HSE06 run on Al3B3N5Sb [P3m1, No. 156] finished: calculated band-gap energy = 0.00 eV
GGA-PBE run on Mn2Co3S2 [R-3m, No. 166], biaxial ε∥ = -1.5%, (0001) plane finished: calculated band-gap energy = 0.00 eV
rSCAN run on GaBP2 [R3m, No. 160], +1% strain along [0001], no Poisson relaxation finished: calculated band-gap energy = 0.65 eV
r²SCAN run on Sn2NaAs2 [R-3m, No. 166], +2.4% [1-100] uniaxial strain finished: calculated band-gap energy = 0.00 eV [experiment: unstrained Sn2NaAs2 (R-3m): band gap 0 eV (metallic, no gap)]
LDA run on Ga4InSb5 [I-4, No. 82] finished: calculated band-gap energy = 0.00 eV
GGA-PBEsol run on Cd5Th3 [Cmcm, No. 63] finished: calculated band-gap energy = 0.00 eV
WC run on Hf2SrCaO6 [P4/mmm, No. 123], at p = 12 GPa finished: calculated band-gap energy = 3.79 eV
GW (G0W0 from PBE) run on zinc-blende ZnS [F-43m], +2.4% uniaxial strain along [111], other dimensions held finished: calculated band-gap energy = 3.16 eV [experiment: unstrained ZnS (F-43m): band gap 3.7 eV (295 K, optical transmission)]
WC run on ZnMgO2 [R-3m, No. 166], (0001) in-plane biaxial strain of +1.5%, no out-of-plane cell relaxation finished: calculated band-gap energy = 2.19 eV [experiment: Mg0.5Zn0.5O (alloy): band gap 4.5 eV (film)]
PBE0 run on hexagonal cadmium telluride, biaxial ε∥ = +1%, (11-20) plane finished: calculated band-gap energy = 2.04 eV [experiment: CdTe (P63mc): band gap 1.47 eV (film, UV-Vis absorption)]
LDA run on beta-cristobalite silica [Fd-3m, No. 227], -1.2% [001] uniaxial strain finished: calculated band-gap energy = 5.23 eV [experiment: unstrained SiO2 (amorphous, fused silica): band gap 9.0 eV (298 K)]
r²SCAN run on InK3F6 [Fm-3m, No. 225] finished: calculated band-gap energy = 6.09 eV
r²SCAN run on hexagonal lanthanum oxide [P-3m1, No. 164] finished: calculated band-gap energy = 4.23 eV [experiment: band gap 5.4 eV]
GGA-PBEsol run on B33 ZrCu, biaxial ε∥ = -1.5%, (100) plane finished: calculated band-gap energy = 0.00 eV
r²SCAN run on Sn2FeMn5 [Amm2, No. 38], biaxial ε∥ = -1.2%, (010) plane finished: calculated band-gap energy = 0.00 eV
GW (G0W0 from PBE) run on CuPt-ordered Ga2PAs finished: calculated band-gap energy = 1.84 eV [experiment: Ga2PAs (alloy, F-43m): band gap 2.0 eV (300 K)]